DFT results

At the GGA-PBEsol level, a neutral cobalt antisite on the silicon site (8-fold site) in Co₃SSeSi₂ (R3m, no. 160) (28-atom simulation cell) shows a mean outward NN displacement Δr around the defect of 0.034 Å and a largest host-atom relaxation distance of 0.220 Å.
According to LDA (VWN), arsenous iodide (R3̄, no. 148) has a computed band gap of 1.90 eV. Experimentally, it has a band gap of 2.08 eV (293 K, indirect, optical absorption).
At the GGA-PBEsol level, Zn4HfZr3O12 (R3) shows an E_form of -2.66 eV/atom.
According to GGA-PBEsol, the (11-20) surface of CuPt-ordered Ga2AsSb (R3m) (10.4 Å film) has an electron affinity χ of 4.24 eV.
According to revPBE+D3(BJ), a neutral zinc monovacancy in Mg₅O₆Zn (Amm2, no. 38) (48-atom simulation cell) (remark: doubtful: the moment doesn't fit the electron count, so bands are partly filled on this k-mesh) has a net spin magnetization integrated over the cell of 1.049 Bohr magnetons and a largest local spin magnetic moment μ_spin of 0.163 Bohr magnetons.
According to PET-OMat-S+D3(BJ) (machine-learned potential), Cd₅SeTe₄(112̄0) surface (R3m, no. 160) (thickness t = 4.5 Å) has a surface formation energy of 0.32 J/m².
At the r²SCAN level, C₇NbTa₆ (R3̄m, no. 166) shows a lattice parameter along the a axis of 3.161 Å and a lattice constant c of 54.19 Å.
According to GGA-PBE, a neutral Ga vacancy in In2GaAlO6 (R3) (40-atom cell, from the pure elements) has a formation enthalpy of 8.41 eV.
According to rev-vdW-DF2, a neutral sulfur monovacancy (next to 3 In and 1 Zn) in rhombohedral zinc thioindate (R3m, no. 160) (28-atom supercell, referenced to the pure elements) has a formation enthalpy of 1.82 eV.
According to GGA-PBE, Ga₂NP (P3m1, no. 156) has a lattice parameter along the a axis of 3.555 Å and a lattice constant c of 5.899 Å.
According to GGA-PBEsol, the (100) surface of GaAl2As3 (I-4m2) (6.0 Å film) has a surface formation energy of 0.82 J/m².
According to GGA-PBEsol, a neutral F vacancy in Cs2HfF6 (P-3) (27-atom cell) has a net spin magnetization integrated over the cell of 1 Bohr magnetons and a largest local spin magnetic moment μ_spin of 0.266 Bohr magnetons.
At the mBJ level, HfO₈TiZr₂ (I4̄2m, no. 121) shows a computed max. energy gap near EF of 4.373 eV and a computed energy gap between occupied and unoccupied states of 4.373 eV.
At the r²SCAN level, L21 Cu₂InLa(110) surface (thickness t = 4.8 Å) shows a surface formation energy of 0.95 J/m².
At the GGA-PBE level, Nb₅P₆Ta(010) surface (Imm2, no. 44) (thickness t = 5.0 Å) shows a computed band gap of 0.00 eV.
According to r²SCAN, AlAs₃GaIn(010) surface (Imm2, no. 44) (thickness t = 6.2 Å) has an average nearest-neighbor distance of 2.490 Å, an extent of the slab's atomic coordinates along the surface normal of 4.710 Å and a minimum atomic pair distance r_min of 2.442 Å.
At the r²SCAN level, Bi substituting for S in shandite Rh3Sn2S2 (R-3m) (1 in 8) shows a lattice parameter along the a axis of 5.690 Å, a lattice constant c of 13.61 Å, a ⟨dNN⟩ (dopant site, 3-fold coordination) of 2.656 Å and a relative change in mean atomic volume of 2.068 %.
According to GGA-PBEsol, a neutral cadmium monovacancy in CdMg₂O₄Zn (R3̄m, no. 166) (32-atom simulation cell) has a mean outward NN displacement Δr around the defect of 0.069 Å and a largest host-atom relaxation distance of 0.101 Å.
At the GGA-PBEsol level, a (110)-oriented surface of zircon (ZrSiO₄) (thickness t = 9.4 Å) shows a computed band gap of 4.28 eV. When bulk ZrSiO4 (I41/amd) is measured, the band gap is 7.1 eV (estimate from synchrotron-excited luminescence spectra).
According to PET-OMat-S (machine-learned potential), Ge₂Si₃Sn (Cm, no. 8) has a polycrystalline longitudinal sound velocity of 5.463 km s⁻¹, a polycrystalline transverse sound velocity of 3.250 km s⁻¹ and a Debye temperature ΘD from the average sound velocity of 372.4 K.
According to HSE06@PBE, the (100) surface of Ge4Si (C2/m) (5.7 Å film, hydrogen-capped) has a computed direct gap Eg,dir of 2.443 eV. Experimentally, Si0.2Ge0.8 (hexagonal (lonsdaleite, 2H) random alloy, P63/mmc) has a band gap of 0.57 eV (nanostructure, 4 K, photoluminescence).
At the GGA-PBEsol level, pyrite iridium(IV) oxide shows a D(E) averaged from about 0.4 eV below to about 0.4 eV above EF of 0.614 states/eV per atom.
At the GGA-PBE level, Si₂TaTi(100) surface (Cmmm, no. 65) (thickness t = 3.6 Å) (remark: doubtful) shows a D(E) averaged from about 0.2 eV below to about 0.2 eV above EF of 1.182 states/eV per atom.
At the GGA-PBEsol level, GeSb₂Sn(110) surface (I4̄2d, no. 122) (thickness t = 11.5 Å) shows an average nearest-neighbor distance of 2.823 Å, an extent of the slab's atomic coordinates along the surface normal of 9.158 Å and a minimum atomic pair distance r_min of 2.747 Å.